Computed values

Crystal & Symmetry & System & Functional & Remark & Result & observed \\
\hline
WMo3SeTe7 & P3m1 & -1.5% biaxial strain in the (0001) plane & rev-vdW-DF2 & doubtful & conduction-band effective mass 0.50 m_0 & - \\
MgZn2O3 & P3m1 & at 4 GPa & PBEsol & - & conduction-band effective mass 0.21 m_0 & - \\
B$_4$NP$_3$ & Pmm2 & - & GFN1-xTB (tight binding) & - & K$_0$ 189 GPa & - \\
TiWO$_4$ & Cmmm & external pressure of 6 GPa & PBEsol & - & atomic volume 10.5 Å³ per atom & - \\
smithsonite (ZnCO3) & R-3c & - & PBEsol & - & conduction-band effective mass 0.67 m_0 & - \\
zincblende aluminum nitride & - & - & MEAM (force field) & - & atomic volume 10.4 Å³ per atom & AlN (P63mc): volume 10.43 Å³/atom (diffraction) \\
BiNaF2Br2 & P4mm, tetragonal & +2% biaxial strain in the (001) plane & SevenNet-l3i5 (machine-learned potential) & without LO-TO splitting & highest optical phonon frequency at Γ 255 cm-1 & - \\
zinc(II) selenide (ZnSe) & F$\bar{4}$3m & constrained to the ZnS lattice & PBE0@PBE & - & theoretical E$_{gap}$ 3.88 eV & unstrained ZnSe (phase not stated): band gap 2.7 eV (300 K, direct; zincblende and wurtzite not distinguished) \\
Al$_3$P$_2$As & P3m1 & constrained to the Ga$_3$P$_2$As lattice & MACE-MPA-0 (machine-learned potential) & - & elastic stiffness coefficient c$_{44}$ 36.68 GPa & - \\
VTa$_3$O$_{10}$ & Pm & - & SevenNet-l3i5 (machine-learned potential) & without LO-TO splitting & highest optical phonon frequency at Γ 921 cm-1 & - \\
Mo$_3$WS$_8$ & Imm2 & under biaxial strain of +3% in the (010) plane & PBE+D3(BJ) & - & conduction-band effective mass 0.60 m_0 & - \\
Ge$_{13}$Si$_3$ & Cm & uniaxial strain ∥ [010]: -1.5%, transverse dimensions constant & PBE & - & strain energy 2.372 meV per atom; σ (uniaxial, tension positive) -2.160 GPa & - \\